Simulation summary

PBEsol run on Zn3Ag2Cu (P4/mmm) finished: ΔHf = -0.1 eV atom⁻¹
HSE06 run on AgYO2 (R-3m) finished: mean atomic volume = 17 Å3/atom
r²SCAN+rVV10 run on SbTe (P-3m1) finished: γ (most stable face and termination) = 0.14 J m⁻²
r2SCAN run on Os2ZrHfSb2 (P-4m2) finished: magnetic moment = 0.0 μ_B/atom
r2SCAN run on Cd2B9N9 (P2/m), wavelength: 633, thickness: 10 finished: difference in %R between polarizations (λ = 633 nm) = 60 points
PBEsol run on V5WSi2 (P-4m2) finished: logarithmic average phonon frequency ω_log = 26.0 meV, London magnetic penetration depth of the defect-free crystal = 102 nm, superconducting coherence length in the clean limit = 4 nm, relative width of the superconducting gap distribution on the Fermi surface = 62 %, λ⟨ω²⟩ = 904 meV²
Boltzmann equation in r²SCAN run on LiAl2PS2 (I-4m2), temperature: 300 finished: average lattice thermal conductivity at 300 K (r2SCAN) = 39.3 W m-1 K-1, lowest principal lattice thermal conductivity at 300 K from the phonon Boltzmann equation with r2SCAN force constants = 15.65 W m-1 K-1, lattice thermal conductivity anisotropy ratio κ_max/κ_min at 300 K (BTE, r2SCAN) = 3.26, average phonon broadening relative to mode frequency at 300 K from the BTE with the r2SCAN functional = 0.62 %, Wigner coherence term as a fraction of the total lattice thermal conductivity at 300 K (r2SCAN, Boltzmann transport) = 0.27 %
r2SCAN run on Al3Tl4Si3O12F (P-43n) finished: ΔHf = -2.6 eV atom⁻¹
r²SCAN with independent particles and r²SCANh's gap, at long wavelengths run on Zn5HgSi6As12 (I-4), gap: own, wavelength: 800, thickness: 500 finished: static refractive index in the independent-particle approximation = 3.26, IPA birefringence Δn(0) in the static limit = 0.009
r2SCAN run on calcite-type scandium borate, temperature: 300 finished: lattice thermal conductivity κL in the c direction at 300 K from the phonon BTE with the r2SCAN functional = 17.16 W m-1 K-1; vs observed: thermal conductivity = 23 W/(m K) (along c, 300 K, absolute steady-state longitudinal heat flow)
a learned potential, on a structure that the potential relaxed and DFT didn't run on Ti2KSbO6 (Pma2) finished: V_MLIP (MLIP-relaxed geometry, not DFT-relaxed) = 12.48 Å3/atom, MLIP formation energy (MLIP-relaxed structure, no DFT relaxation) = -2.643 eV atom⁻¹, MLIP energy above competing phases (MLIP-relaxed structure, no DFT relaxation) = 45 meV per atom
r2SCAN run on Ir3LaB2(0001) surface (P6/mmm) finished: surface energy σ = 1.8 J m⁻²
the learned potential PET-OMATPES, at its own relaxed structure and not DFT's run on UPb2BaRb2O9 (P-3m1) finished: mean atomic volume of the MLFF-optimized structure = 15.79 Å3/atom, MLIP formation energy (MLIP-relaxed structures) = -2.168 eV atom⁻¹, ML-potential decomposition energy (negative if stable, all structures relaxed with the same potential) = 15 meV per atom
r²SCAN+rVV10 run on AlLa3 (Pm-3m) finished: magnetic moment = 0.0 μ_B/atom
r2SCAN run on LuGd3Ge4O14 (R-3m), temperature: 300 (remark: without scattering by spins) finished: lattice contribution to the thermal conductivity at 300 K, maximized over direction (Boltzmann equation, r2SCAN functional) = 3.92 W m-1 K-1, average lattice thermal conductivity κL at 300 K without isotope scattering (Boltzmann transport equation, r2SCAN) = 3.66 W m-1 K-1, a-axis lattice thermal conductivity at 300 K (r2SCAN, phonon BTE) = 3.48 W m-1 K-1, κph(300 K) parallel to b from the Peierls–Boltzmann equation at the r²SCAN level = 3.48 W m-1 K-1, lattice thermal conductivity κL in the c direction at 300 K from the phonon BTE with the r2SCAN functional = 3.92 W m-1 K-1
r²SCAN's bands fitted to HSE06's (with spin-orbit coupling) run on pyrite-type zinc peroxide, temperature: 600, bands: hse06, doping: 21 finished: signed HSE06+SOC energy gap of the underlying bands (negative = overlap) = 4.51 eV
r2SCAN run on Lu5CN4 (I4/mmm) finished: charge-current spin polarization Pj (majority spin positive) = 0.00 %, min. plasma freq. over all directions = 2.83 eV, highest Drude plasma frequency along any direction = 3.40 eV, ρλ = 22.1 10⁻¹⁶ Ω m², resistivity–mean free path product along the most favorable axis = 20.7 10⁻¹⁶ Ω m², resistivity × electron MFP, worst axis = 25.9 10⁻¹⁶ Ω m²
Boltzmann equation in PET-MAD, on a structure that the potential relaxed and DFT didn't, with Li's mass set to 24.3 run on TaLiO2 (P63/mmc), temperature: 300, mass of: Li, mass: 24.3 finished: average κL at 300 K (MLIP, BTE, one element's mass modified) = 10.37 W m-1 K-1, κL along the highest-κL direction with one element's mass modified (BTE, MLIP, 300 K) = 13.62 W m-1 K-1, phonon thermal conductivity κph in the lowest-κ direction at 300 K, from the Boltzmann equation with an ML potential and a modified mass for one element = 3.87 W m-1 K-1, ratio of maximum to minimum directional lattice thermal conductivity at 300 K from the Boltzmann transport equation with a machine learning potential and a modified atomic mass for one element = 3.52, mean lattice thermal conductivity κl at 300 K from Boltzmann transport using an ML potential, with all elements monoisotopic and one assigned a different mass = 10.84 W m-1 K-1, mean relative phonon linewidth at 300 K (BTE, machine-learning potential, one element's mass changed) = 1.78 %
r2SCAN run on Fe5Co24 (I-43m) finished: calculated VBM–CBM gap = 0.0 eV
r²SCAN, with independent particles run on BaPd2O4 (I41/a) finished: optical constant k of the film at 248 nm = 0.92, film RI at 248 nm = 1.71
r²SCAN+rVV10 run on Na3TaO4 (C2/c) finished: mean atomic volume = 12 Å3/atom
linear response in r²SCAN run on dihafnium sulfide (Hf2S) (P63/mmc) finished: λep (r2SCAN) = 0.30
r2SCAN run on SnGe (F-43m) finished: mean atomic volume = 29 Å3/atom
HSE06 run on Ga2MgSiAs4 (I-42m) finished: calculated VBM–CBM gap = 1.6 eV
Boltzmann equation in the hybrid HSE06 run on Al9Sb5Te6 (Pmm2), temperature: 300 finished: average lattice thermal conductivity at 300 K from the Boltzmann transport equation (HSE06) = 5.07 W m-1 K-1, lattice contribution to the thermal conductivity at 300 K, minimized over direction (Boltzmann equation, HSE06 hybrid functional) = 2.25 W m-1 K-1, max/min LTC anisotropy at 300 K (DFT-HSE06 + BTE) = 4.12, phonon ⟨Γ/ω⟩ at 300 K (HSE06, BTE) = 0.62 %, proportion of lattice thermal conductivity due to interband phonon tunnelling at 300 K (Boltzmann transport, HSE06) = 1.61 %
r²SCAN+DMFT at 600 K run on RbCrTiV2O8 (Cm), double counting: following, kelvin: 600 finished: share of the density of states projected onto magnetic ions at the poorer gap edge in dynamical mean-field theory (0 if there is no gap or a wide band sets it) = 84 %
r²SCAN+rVV10 run on HgP2 (Pna21) finished: mean atomic volume = 23 Å3/atom
HSEsol run on Cu2CaO3 (Cmmm) finished: calculated min. direct gap = 3.51 eV, crystal density = 5.13 g cm⁻³, energy relative to competing phases = 29 meV per atom
PBEsol run on Ru2Fe8TiSi9 (R-3m) finished: crystal density = 7.27 g cm⁻³, energy relative to competing phases = 31 meV per atom, D(EF) = 0.18 per eV per atom
r2SCAN run on Re2Ta3TiC (Fd-3m) finished: B0 = 277 GPa
r²SCAN+rVV10 run on BeSnSb2 (P-4m2) finished: crystal density = 5.50 g cm⁻³, energy relative to competing phases = 13 meV per atom, cohesion energy = 3.25 eV atom⁻¹, D(EF) = 0.03 per eV per atom
strained cells' stresses (r²SCAN+rVV10) run on KPb4LaSe6 (I41/amd), temperature: 600, bands: hse06, carriers: holes, doping: 19 finished: longitudinal modulus used as AMSET input = 78 GPa